Formula; Symmetry; experiment; Functional; Calculated smallest direct gap [eV]
phenakite-type Be2GeO4; -; -; HSE06; 6.25
orthorhombic BaThO3; #74; -; HSE06; 5.11
cubic RbGeI3; -; -; HSE06; 0.63
orthorhombic Na2CuP; #63; -; HSE06; 1.47
KCu2TaS4; Ama2; -; r²SCAN; 2.26
tetragonal KInS2; #122; -; HSE06; 2.94
cubic Cs2AgLaCl6; #225; -; HSE06; 5.47
monoclinic CuAlBr2Cl2; #5; CuAlBr2Cl2 (alloy, P-42c): optical gap = 4.39 eV (diffuse reflectance onset); HSE06; 4.41